Calculated properties

A (0001)-cut slab of CuPt2 (about 13 Å thick, with palladium in place of the outermost platinum) was studied in r2SCAN (remark: doubtful), where its electronic density of states near the Fermi level (within about 0.2 eV) equals 0.874 states/eV per atom.

Within HSE06, the Mo_W defect (site 2 of 2) in IrRh2W (space group Amm2) (1/8 substitution) is found to have an electronic density of states near the Fermi level (within about 0.4 eV) of 0.512 states/eV per atom.

ErSiTi (space group P4/nmm) was studied in r2SCAN (remark: doubtful), where its atomic volume equals 21 Å3/atom.

AlCu7Pd2Sn2 (space group Imm2) was studied in BEEF-vdW, where its electronic density of states near the Fermi level (within about 0.4 eV) equals 0.328 states/eV per atom.

The (110) surface of Au2AgAl (space group P4/mmm) (8.7 Å film) was studied in LDA, where its WF equals 4.9 eV.

A (1 1 0) slab of Cu2FePt (space group P4mm) (slab thickness = 3.8 Å) was studied in HSE06, where its electronic density of states near the Fermi level (within about 0.2 eV) equals 0.252 states/eV per atom, its spin polarization near the Fermi level equals 0.07 % and its largest on-site spin moment equals 3.558 Bohr magnetons.

Within HSE06, IrSiTi (space group P-6m2) is found to have an elastic constant C33 of 370.9 GPa, an elastic constant C44 of 75.86 GPa, a ν_VRH of 0.320, a longitudinal sound speed in the polycrystalline material of 5.884 km/s, a speed of sound (shear waves, polycrystal) of 3.029 km/s and a θD from the mean sound velocity of 417.3 K.

thortveitite-type In2O7Si2 was studied in PBEsol, where its unit-cell edge length a equals 6.634 Å, its b equals 8.659 Å, its lattice parameter c equals 4.731 Å, its ρ equals 4.982 g cm⁻³, its mean nearest-neighbour distance equals 1.724 Å and its lattice angle β of the conventional cell equals 102.6 degrees. Experimentally, In2O7Si2 (C2/m) has a = 6.626, b = 8.604, c = 4.707 Å (single crystal, 300 K, single-crystal X-ray diffraction, on the paper's own axes) and a density of 5112 kg/m³.

The C_S defect (4-fold site) in AgAlS2 (space group P3m1) (1/18 substitution) was studied in AM05 (remark: doubtful: it includes the strain energy of another functional's geometry), where its substitution energy E_sub equals 5.6 eV.

A (1 1 0) slab of CuGaNiRh (space group F-43m) (slab thickness = 10.2 Å) was studied in EV93, where its electronic density of states near the Fermi level (within about 0.2 eV) equals 0.659 states/eV per atom.

Within HSE06, a (11-20) slab of CrInO2 (space group R-3m) (slab thickness = 6.0 Å) is found to have a valence band maximum below the vacuum level of 4.1 eV.

Within r2SCAN, a nanosheet of MnPtSe4 (space group C2/m) (2-layer slab) (remark: not the ground state) is found to have a net spin moment of 0.5 μ_B/atom.

The Se_Si defect (site 1 of 2) in keatite (O2Si) (space group P43212) (1/12 substitution) was studied in HSE06, where its calculated widest band gap in the vicinity of the Fermi level equals 5.724 eV and its calculated highest occupied to lowest unoccupied eigenvalue gap equals 5.724 eV. When undoped O2Si (amorphous, fused silica) is measured, the band gap is 9.0 eV (298 K).

Within v2-sregTM, the Mo_Au defect in β-AuTi3 (space group Pm-3n) (12.5% Mo doping) is found to have an electronic density of states near the Fermi level (within about 0.4 eV) of 1.221 states/eV per atom.

Within LDA, the Zn_Al defect (site 2 of 4) in Al2NP (space group Cm) (5.56% Zn doping) (remark: doubtful) is found to have a M_tot per cell of 0.146 Bohr magnetons and a largest on-site spin moment of 0.035 Bohr magnetons.

The Br_Ge defect (site 2 of 2) in 4H-Ge (space group P63/mmc) (1/32 substitution) was studied in r2SCAN (remark: doubtful: the cell, or its vacuum, may be too small for this result), where its unit-cell edge length a equals 4.054 Å, its lattice parameter c equals 13.29 Å, its average nearest-neighbor distance at the 4-coordinate dopant site equals 3.067 Å and its relative change in volume per atom equals 3.736 %.